| Crystal | Symmetry | System | Functional | Remark | Result | measured |
|---|---|---|---|---|---|---|
| Mo1 Se4 Te4 W3 | P3m1, No. 156 | - | r2SCAN | doubtful: it includes the strain energy of another functional's geometry | E_form -0.37 eV per atom | - |
| Fe1 Mn2 O3 | P2/m, No. 10 | - | PBE | - | unit-cell edge length a 5.374 Å; cell parameter along the b axis 3.104 Å; c-axis lattice parameter 7.585 Å; density 5.609 g/cm3; mean nearest-neighbor separation 2.178 Å; cell angle beta (conventional cell) 90.41 ° | - |
| SrEu3O4 | Pm-3m | - | PBEsol | - | electronic DOS in a window of about ±0.2 eV centered on the Fermi energy 0.570 states/eV per atom; DOS spin polarization near EF 83.92 %; highest spin magnetic moment among all atomic sites 6.703 μB | - |
| GeSiN2O | P21 | -1% biaxial strain in the (100) plane | r2SCAN+D3(BJ) | - | calculated band gap Eg 4.33 eV | - |
| Al1 B3 N4 | Pm, No. 6 | -1% uniaxial strain along [100] | GLLB-SC | doubtful | direction-averaged hole mass mh (harmonic mean) 0.918 mₑ | - |
| Li2 Nb1 O6 Sb1 | R-3, No. 148 | - | GW (G0W0@PBE) | - | calculated min. direct gap 4.986 eV | - |
| stannic oxide | Fd-3m, No. 227 | - | PBEsol | - | calculated band gap Eg 1.59 eV | SnO2 (P42/mnm): band gap = 3.6 eV (n-type) |
| monoclinic GaAlO3 | - | +1.6% uniaxial strain along [100], other dimensions held | PBEsol | - | calculated min. direct gap 3.360 eV | GaAlO3 (alloy, R-3c): band gap = 6.45 eV (film, XPS energy-loss onset) |
| yttrium indium oxide | R32, No. 155 | - | PBE | - | G_VRH 57.16 GPa; polycrystalline Young's modulus (Hill) 151.3 GPa; second-order elastic constant C11 242.6 GPa; second-order elastic constant C12 123.2 GPa; second-order elastic constant C13 98.04 GPa | - |
| In1 O7 Sc1 Zn4 | P6_3/mmc, No. 194 | - | SevenNet-0 (machine-learned potential) | - | volume per atom 12.8 Å³ per atom | - |
| zinc-blende HgSe | F-43m | - | r2SCAN | - | G_VRH 13.61 GPa; polycrystalline Young's modulus (Hill) 37.43 GPa; second-order elastic constant C11 59.46 GPa; second-order elastic constant C12 45.38 GPa; second-order elastic constant C44 21.11 GPa; ν (Hill average) 0.375 | shear modulus = 14.8 GPa (isotropic average of measured elastic constants), C11 = 69 GPa (0 K, 10 MHz ultrasonic pulse-echo), C12 = 43.07 GPa (300 K, 10 MHz ultrasonic pulse-echo), C44 = 22 GPa (single crystal, 298 K), Poisson's ratio = 0.361 (isotropic average of measured elastic constants) |
| Co1 Ge8 Ni3 | P4/mmm, No. 123 | - | SevenNet-l3i5 (machine-learned potential) | - | G_VRH 14.69 GPa; polycrystalline Young's modulus (Hill) 42.04 GPa; second-order elastic constant C11 123.9 GPa; second-order elastic constant C12 88.04 GPa; second-order elastic constant C13 93.00 GPa; second-order elastic constant C33 117.3 GPa | - |
| AuGaS2 | P-6m2 | - | PBE+rVV10L | doubtful: it includes the strain energy of another functional's geometry | E_form -0.15 eV per atom | - |
| ordered Sn0.125Si0.375Ge0.5 | P3m1, No. 156 | - | LDA | - | volume per atom 22.4 Å³ per atom | - |
| Hg1 Na2 O2 | I4/mmm, No. 139 | +2.4% biaxial strain in the (001) plane, other dimensions held | WC | - | calculated min. direct gap 1.806 eV | - |
| Sc2Au2O3Se3 | C2 | - | PBEsol | - | distance from scandium to the closest atom in its first coordination shell 1.945 Å; longest Sc–neighbour distance in the first coordination sphere 1.945 Å | - |
| O8 Rb3 Sc1 V2 | P-3m1, No. 164 | - | PBE+U | - | volume per atom 17.3 Å³ per atom | - |
| Li1 Sb1 Te2 | R-3m, No. 166 | - | HSE06@PBE | - | calculated min. direct gap 1.118 eV | - |
| ZrO2 | Pca21 | - | PBEsol | without LO-TO splitting | highest Γ-point phonon frequency 712 cm⁻¹ | ZrO2 (monoclinic, P21/c): highest zone-centre phonon = 753 cm⁻¹ (powder, Raman spectroscopy) |
| thiospinel CuTi2S4 | Fd-3m | +1% biaxial strain in the (001) plane | PBE | - | volume per atom 18.1 Å³ per atom | unstrained CuTi2S4 (Fd-3m): volume = 17.89 Å³/atom (293 K, diffraction) |
| Ge2 Mo1 Si2 W1 | C2/m, No. 12 | - | PET-OMAD-S (machine-learned potential) | - | volume per atom 14.1 Å³ per atom | - |
| ScNbO4 | Cmmm | - | PBEsol | - | direction-averaged hole mass mh (harmonic mean) 2.072 mₑ | - |
| Cs2SnI6 | Fm-3m | +2% uniaxial strain along [111], other dimensions held | WC | without LO-TO splitting | highest Γ-point phonon frequency 163 cm⁻¹ | - |
| Al1 Lu1 N2 | P4/mmm, No. 123 | - | PBEsol | - | compression modulus 209 GPa | - |